Simulation summary

| Crystal | Space group | Case | Functional | Remark | Result | measured |
|---|---|---|---|---|---|---|
| orthorhombic SiS2 | - | - | PBE+D3(BJ) | - | lattice constant a 5.391 Å; unit-cell parameter b 9.544 Å; length of lattice vector c 5.520 Å; density 2.156 g/cm3; mean nearest-neighbor separation 2.140 Å; shortest Si–neighbor distance in the first coordination shell 2.140 Å | a = 5.564 Å (structure determination, on the paper's own axes), density 2020 kg/m³ (298 K) |
| ZrPt2Se6 | P-3m1 | +2% uniaxial strain along [1-100] | PBE+D3(BJ) | - | mean lateral strain ε_lat -0.609 % | - |
| rhombohedral In2Ga2AlAs5 | R3m | under uniaxial strain of +1% in the [11-20] direction | PET-OMat-S (machine-learned potential) | - | E_strain 0.627 meV per atom; uniaxial stress (+ tensile, − compressive) 0.772 GPa | - |
| C2GeSi | C2/m | - | DFT-PBE | - | shortest Ge–neighbor distance in the first coordination shell 2.085 Å; largest Ge–ligand distance in the first coordination shell 2.085 Å | - |
| cubic CoFe | Pm-3m | 6 GPa | DFT-PBEsol | without LO-TO splitting | maximum zone-center phonon frequency (no LO-TO splitting) 269 cm-1 | - |
| tetragonal Nb2Se5 | I4/mmm | - | MACE-MPA-0 (machine-learned potential) | - | volume per atom 41 Å³/atom | - |
| trigonal MnNbAs2 | P-3m1 | biaxial ε∥ = -1%, (0001) plane | DFT-PBE | doubtful: it relaxed to a cell whose proportions differ from the given one's by over 8% | N(E) within ~0.2 eV of EF 0.653 states/eV per atom; mean Fermi speed 3.291 10⁵ m/s; spin polarisation in the vicinity of the Fermi level -35.60 %; largest single-site spin moment (m_max) 3.478 Bohr magnetons; E_strain 1.516 meV per atom; mean in-plane stress σ∥ (positive = tensile) -1.169 GPa | - |
| orthorhombic HfGeSi | Fdd2 | - | DFT-PBE | - | volume per atom 17 Å³/atom | - |